Calculated properties

Experimentally, PbHfO3 (perovskite, Pbam) has a band gap of 3.4 eV (optical measurement). DFT-LDA predicts that PbHfO3 [P4mm] has a calculated smallest direct gap of 2.565 eV.